Compound & Space group & System & expt. & Method & Remark & Result \\
\hline
CoCu2 & Fm-3m & - & - & GGA-PBE & - & average DOS within approximately ±0.2 eV of the Fermi level 1.509 states/eV per atom; mean Fermi velocity ⟨vF⟩ 1.887 10⁵ m/s; spin polarization near the Fermi level -76.98 %; maximum local spin moment 1.594 Bohr magnetons \\
GeSi3 & R3m, no. 160 & (0001)-plane biaxial strain: +4.5% & Si0.75Ge0.25 (diamond-type random alloy, Fd-3m): highest zone-centre phonon 502 cm⁻¹ (film, 300 K, Raman scattering) & GFN1-xTB (tight binding) & without LO-TO splitting & highest optical phonon frequency at Γ 389 cm-1 \\
Ni4GeSi3 & R3, no. 146 & (10-10)-plane biaxial strain: +3% & - & r2SCAN+rVV10 & - & average DOS within approximately ±0.2 eV of the Fermi level 0.368 states/eV per atom \\
wurtzite aluminium antimonide & - & (11-20)-plane biaxial strain: -0.5% & unstrained AlSb (phase not stated): band gap 1.6 eV (indirect, conduction minimum near X) & HSE & - & calculated energy gap 1.45 eV \\
Ti4CN3 & Pmmm, no. 47 & at 9 GPa & - & GFN1-xTB (tight binding) & - & volume per atom 9.1 Å³/atom \\
Sn2GeSi & P3m1, no. 156 & - & - & GGA-PBEsol & - & unit-cell parameter a 4.262 Å; lattice parameter c 14.06 Å; calculated density 5.078 g/cm^3; average nearest-neighbor distance ⟨dNN⟩ 2.573 Å \\
2H-chromium diselenide & - & (0001)-plane biaxial strain: -2% & CrSe2 (1H (trigonal prismatic) monolayer, P63/mmc): band gap 0.75 eV (monolayer, film, nanostructure, scanning tunneling spectroscopy) & PBE0 & - & calculated energy gap 2.03 eV \\
wurtzite cuprous hydride & - & +2% (10-10) biaxial strain, out-of-plane dimension fixed & - & GGA-PBE & - & calculated direct gap Eg,dir 1.580 eV \\
Hg5S4Se & I-4m2, no. 119 & - & - & GGA-PBEsol & without LO-TO splitting & highest optical phonon frequency at Γ 264 cm-1 \\
Cs2SnBr3I3 & R3m & - & - & WC & doubtful & directionally averaged hole effective mass (harmonic mean) 0.801 m0 \\
VMoTe2 & P-3m1, no. 164 & - & - & GGA-PBE & doubtful & average DOS within approximately ±0.2 eV of the Fermi level 0.589 states/eV per atom; mean Fermi velocity ⟨vF⟩ 2.773 10⁵ m/s; spin polarization near the Fermi level 86.67 %; maximum local spin moment 1.624 Bohr magnetons \\
Zn2PbGeO6 & R3, no. 146 & - & - & HSE06@PBE & doubtful: the step to a band edge, which was taken from another method's bands, may not hold here & calculated direct gap Eg,dir 1.575 eV \\
CaCu5-type lanthanum pentanickel & - & +1% (0001) biaxial strain, out-of-plane dimension fixed & - & r²SCAN & - & net spin moment 0.28 μB/atom \\
PNbS4 & I-4, no. 82 & +2% (001) biaxial strain, out-of-plane dimension fixed & - & GGA-PBE & - & energy difference ΔE with respect to the unstrained lattice 1.482 meV/atom; average in-plane stress (tensile positive) 0.418 GPa \\
HfWMo2N4 & P2/m, no. 10 & (100)-plane biaxial strain: +0.5% & - & GGA-PBE & - & maximum distance from N to its first-shell neighbors 2.260 Å; perpendicular strain ε⊥ along the (100) normal -0.355 % \\
KBiTi2O6 & P4/mmm & on the lattice of KBiHf2O6 & unstrained K0.5Bi0.5TiO3 (alloy, P4mm): optical gap 3.01 eV (ceramic, direct, (αhν)^2 plot, UV-visible Tauc plot) & PBE0 & - & calculated energy gap 3.56 eV \\